DFT results

compound & space group & case & method & remark & result & experiment \\
\hline
YTiS$_3$ & #221 & - & PET-OMat-S (machine-learned potential) & - & average volume per atom 20.4 Å³/atom & - \\
ordered WGe$_{0.2}$Si$_{1.8}$ & #42 & - & MACE-MPA-0 (machine-learned potential) & without LO-TO splitting & ω$_{max}$(Γ) 400 cm⁻¹ & - \\
WNbS$_4$ & #187 & - & r2SCAN+rVV10 & - & DOS near E$_F$ (about ±0.2 eV) 0.420 states/eV per atom & - \\
FeNiO$_2$ & #123 & - & MACE-MPA-0 (machine-learned potential) & without LO-TO splitting & ω$_{max}$(Γ) 429 cm⁻¹ & - \\
MnFeNi$_2$ & #47 & under biaxial strain of -0.75% in the (010) plane & PBEsol & - & average volume per atom 10.7 Å³/atom & - \\
zinc-blende InSb & F-43m & - & r²SCAN & - & average volume per atom 35.2 Å³/atom & volume 33.98 Å³/atom (diffraction) \\
SnGeSe4 & C2 & - & LDA & doubtful: it includes the strain energy of another functional's geometry & energy per atom referenced to the C2/m atomic arrangement 0.541 meV/atom & - \\
SiC (silicon carbide) & #187 & ε_[1-100] = -2%, uniaxial & r2SCAN+rVV10 & - & E(ε) − E(0) 8.667 meV/atom; applied uniaxial stress (σ > 0 for tension) -9.841 GPa & - \\
HfGePbO$_6$ & #3 & - & PBE & - & electron band mass 1.39 mₑ & - \\
yuanjiangite (AuSn) & - & - & PBEsol & - & average volume per atom 22.5 Å³/atom & volume 22.35 Å³/atom (diffraction) \\
YAlN$_2$ & #123 & at the lattice parameters of YScN$_2$ & PBE & - & isotropic shear modulus μ (Hill approximation) 101.4 GPa; polycrystalline Young's modulus (Hill) 237.8 GPa; elastic stiffness c11 280.2 GPa; elastic stiffness c12 7.22 GPa; elastic stiffness c13 75.71 GPa; elastic stiffness c33 212.4 GPa & - \\
Sr$_3$MnSnO$_6$ & #167 & - & r²SCAN & - & largest local magnetic moment (spin contribution) 4.510 μ_B & - \\
TaSi & #65 & - & PBEsol & - & ΔE$_f$ -0.30 eV/atom & - \\
AlH$_3$ (aluminum hydride) & #167 & under biaxial strain of -1.6% in the (0001) plane & HSEsol & - & theoretical minimum direct band gap 3.307 eV & unstrained AlH3 (R-3c): optical gap 3.72 eV (powder, UV-vis diffuse reflectance absorption edge) \\
Nb$_2$S$_5$ & #12 & - & PBE & without LO-TO splitting & ω$_{max}$(Γ) 467 cm⁻¹ & - \\
PbSb2O6-type strontium metaantimonate & #162 & under biaxial strain of -3.6% in the (0001) plane & PBE0@PBE & - & theoretical minimum direct band gap 5.970 eV & - \\